According to PBE+D3(BJ), an atomically thin sheet of ordered Hf$_{0.5}$Ti$_{0.5}$NCl in Pmm2, orthorhombic (1 monolayer) has a calculated smallest direct gap of 0.986 eV.

At the HSE06@PBE level, an atomically thin sheet of ordered W$_{0.5}$Mo$_{0.5}$O$_3$ in Pm, monoclinic (2 ML) shows a calculated smallest direct gap of 3.201 eV.

At the PBE0@PBE level, the (001) surface of HfO2 in Pbca (5.1 Å film) shows a calculated smallest direct gap of 5.754 eV. Experiment gives bulk HfO2 (phase not stated) a smallest direct gap of 5.9 eV.

According to HSE06@PBE, β-Si$_3$N$_4$ in P6$_3$/m, hexagonal has a calculated smallest direct gap of 5.952 eV. When Si3N4 (cubic spinel, Fd-3m) is measured, the band gap is 4.8 eV (powder, soft X-ray absorption and emission spectroscopy).

According to HSE06@PBE, hexagonal LiZnSb in P6$_3$mc, hexagonal has a calculated smallest direct gap of 0.941 eV.

At the PBEsol level, a slab model of the (110) surface of AlP (thickness ≈ 10 Å, As substituted for the outermost P) shows a calculated smallest direct gap of 1.257 eV.

At the PBE0@PBE level, AlCl3 in C2/m shows a calculated smallest direct gap of 7.485 eV.

At the PBEsol level, the (010) facet of ordered Sn$_{0.25}$Si$_{0.75}$ in Fmm2, orthorhombic (4.8 Å thick hydrogen-passivated film) shows a calculated smallest direct gap of 1.847 eV.

According to HSE06@PBE, the (110) surface of CsTlClBr in P4mm (6.9 Å film) has a calculated smallest direct gap of 4.459 eV.

At the PBE+D3(BJ) level, a slab model of the (10-10) surface of AlAs (thickness ≈ 14 Å, N substituted for the outermost As) shows a calculated smallest direct gap of 0.969 eV.

According to WC, YScO$_3$ in P2$_1$/m, monoclinic has a calculated smallest direct gap of 4.250 eV.

According to PBE+D3(BJ), the (11-20) facet of Zn$_3$S$_2$Se in P3m1, trigonal (t$_{film}$ = 7.7 Å) has a calculated smallest direct gap of 2.331 eV.

At the PBE0@PBE level, the (10-10) surface of 6H-ZnS in P63mc (7.8 Å film) shows a calculated smallest direct gap of 2.751 eV. Experimentally, bulk ZnS (6H, P63mc) has a band gap of 3.84 eV.

At the HSE06@PBE level, the (10-10) facet of ordered Hg$_{0.5}$Cd$_{0.5}$S in P6$_3$mc, hexagonal (t$_{film}$ = 7.2 Å) shows a calculated smallest direct gap of 1.682 eV.

At the PBE level, the (110) surface of TiSnS4 in Imma (7.5 Å film) shows a calculated smallest direct gap of 0.598 eV.

According to HSEsol, the (100) facet of InGa$_2$As$_3$ in Imm2, orthorhombic (t$_{film}$ = 10.2 Å) has a calculated smallest direct gap of 1.578 eV.

At the HSE06 level, a sheet of Sb4Se3S3 in P2/m (2 layers) shows a calculated smallest direct gap of 0.702 eV. When Sb4Se3S3 (alloy, Pnma) is measured, the band gap is 1.33 eV (nanostructure, optical absorption).

At the PBE+D3(BJ) level, Hf$_2$ZrS$_4$Se$_2$ in C2/m, monoclinic shows a calculated smallest direct gap of 0.699 eV.

At the PBE0@PBE level, the (110) facet of zinc blende BN (t$_{film}$ = 9.0 Å) shows a calculated smallest direct gap of 4.941 eV. In the lab, BN (hexagonal layered, P63/mmc) shows a smallest direct gap of 6.36 eV (film, 300 K, photocurrent excitation spectroscopy).

At the HSE06@PBE level, the (110) facet of rock salt RbH in Fm-3m, cubic (t$_{film}$ = 16.8 Å) shows a calculated smallest direct gap of 3.514 eV. In experiments on bulk RbH (Fm-3m), the band gap is 4.91 eV (powder, optical transmission).

According to PBEsol, the (010) facet of ordered Sn$_{0.5}$Ge$_{0.5}$O$_2$ in Cmmm, orthorhombic (t$_{film}$ = 6.6 Å) has a calculated smallest direct gap of 1.226 eV.

According to HSE06@PBE, the (010) facet of InAl$_2$Sb$_3$ in Imm2, orthorhombic (t$_{film}$ = 13.5 Å) has a calculated smallest direct gap of 1.688 eV.

At the HSE06@PBE level, the (11-20) facet of MgCd$_2$O$_3$ in P3m1, trigonal (t$_{film}$ = 5.1 Å) shows a calculated smallest direct gap of 2.555 eV.

According to HSE06@PBE, the (0001) facet of SnO$_2$ in P3$_2$21, trigonal (t$_{film}$ = 6.3 Å) has a calculated smallest direct gap of 2.951 eV. In experiments on bulk SnO2 (P42/mnm), the band gap is 3.6 eV (300 K, optical).